Calculated properties

According to DFT-HSE06, chalcopyrite CuGaTe2 (temperature: 300) has a c-axis lattice thermal conductivity at 300 K from the Boltzmann transport equation with HSE06 of 10.20 W/m-K. In the lab, CuGaTe2 (I-42d) shows a thermal conductivity of 6.7 W/(m K) (300 K, less the electrons' part, lattice part).
At the HSE06+D3 level, SiSe (Cmc21) (temperature: 300) shows a c-axis lattice thermal conductivity at 300 K from the Boltzmann transport equation with HSE06 of 14.54 W/m-K.
At the DFT-HSE06 level, chalcopyrite CdGeP2 (I-42d) (temperature: 300) shows a c-axis lattice thermal conductivity at 300 K from the Boltzmann transport equation with HSE06 of 15.55 W/m-K. When CdGeP2 (I-42d) is measured, the thermal conductivity is 11 W/(m K) (298 K).
At the HSE06+D3 level, SnP2S6 (R3) (temperature: 300) shows a c-axis lattice thermal conductivity at 300 K from the Boltzmann transport equation with HSE06 of 1.75 W/m-K.
According to DFT-HSE06, 2H-AgCoO2 (P63/mmc) (temperature: 300) has a c-axis lattice thermal conductivity at 300 K from the Boltzmann transport equation with HSE06 of 46.36 W/m-K.
At the DFT-HSE06 level, Ba5In4Te4S7 (Imm2) (temperature: 300) shows a c-axis lattice thermal conductivity at 300 K from the Boltzmann transport equation with HSE06 of 0.79 W/m-K.
According to HSE06+D3, NbO2I (Pnma) (temperature: 300) has a c-axis lattice thermal conductivity at 300 K from the Boltzmann transport equation with HSE06 of 11.99 W/m-K.
At the DFT-HSE06 level, AgCdInSe3 (Cm) (temperature: 300) shows a c-axis lattice thermal conductivity at 300 K from the Boltzmann transport equation with HSE06 of 1.90 W/m-K.
At the DFT-HSE06 level, NiAs-type BaO (P63/mmc) (temperature: 300) shows a c-axis lattice thermal conductivity at 300 K from the Boltzmann transport equation with HSE06 of 4.16 W/m-K. In experiments on BaO (Fm-3m), the thermal conductivity is 2.3 W/(m K) (300 K).
According to DFT-HSE06, Pb2MgO5 (Cmcm) (temperature: 300) has a c-axis lattice thermal conductivity at 300 K from the Boltzmann transport equation with HSE06 of 6.62 W/m-K.
At the DFT-HSE06 level, AgCuHgSiS4 (I-4) (temperature: 300) shows a c-axis lattice thermal conductivity at 300 K from the Boltzmann transport equation with HSE06 of 0.81 W/m-K.
At the DFT-HSE06 level, kesterite-type Ag2ZnGeS4 (temperature: 300) shows a c-axis lattice thermal conductivity at 300 K from the Boltzmann transport equation with HSE06 of 1.03 W/m-K.
According to DFT-HSE06, fergusonite YNbO4 (temperature: 300, grain: 20) has a c-axis lattice thermal conductivity at 300 K from the Boltzmann transport equation with HSE06 of 5.21 W/m-K.
At the DFT-HSE06 level, chalcopyrite BeSiAs2 (temperature: 300) shows a c-axis lattice thermal conductivity at 300 K from the Boltzmann transport equation with HSE06 of 140.45 W/m-K.
At the DFT-HSE06 level, K2PdC2 (P-3m1) (temperature: 300) shows a c-axis lattice thermal conductivity at 300 K from the Boltzmann transport equation with HSE06 of 13.29 W/m-K.
According to DFT-HSE06, ecandrewsite (ZnTiO3) (temperature: 300) has a c-axis lattice thermal conductivity at 300 K from the Boltzmann transport equation with HSE06 of 4.76 W/m-K.
At the HSE06+D3 level, As2Te2Se (R-3m) (temperature: 300) shows a c-axis lattice thermal conductivity at 300 K from the Boltzmann transport equation with HSE06 of 0.80 W/m-K.
According to DFT-HSE06, Cs2Mg3SnP4 (Cm) (temperature: 300) has a c-axis lattice thermal conductivity at 300 K from the Boltzmann transport equation with HSE06 of 1.92 W/m-K.
At the HSE06+D3 level, ZrSeS (P3m1) (temperature: 300) shows a c-axis lattice thermal conductivity at 300 K from the Boltzmann transport equation with HSE06 of 4.28 W/m-K.
According to DFT-HSE06, CaMgGeO4 (Pnma) (temperature: 300) has a c-axis lattice thermal conductivity at 300 K from the Boltzmann transport equation with HSE06 of 6.98 W/m-K.
At the DFT-HSE06 level, wurtzite-derived ZnSiN2 (temperature: 300) shows a c-axis lattice thermal conductivity at 300 K from the Boltzmann transport equation with HSE06 of 61.07 W/m-K.
At the DFT-HSE06 level, Li4TiO4 (Cmcm) (temperature: 300) shows a c-axis lattice thermal conductivity at 300 K from the Boltzmann transport equation with HSE06 of 10.75 W/m-K.
At the DFT-HSE06 level, La3AlO6 (Cmc21) (temperature: 300) shows a c-axis lattice thermal conductivity at 300 K from the Boltzmann transport equation with HSE06 of 3.72 W/m-K.
At the HSE06+D3 level, AlS (R3m) (temperature: 300) shows a c-axis lattice thermal conductivity at 300 K from the Boltzmann transport equation with HSE06 of 4.29 W/m-K.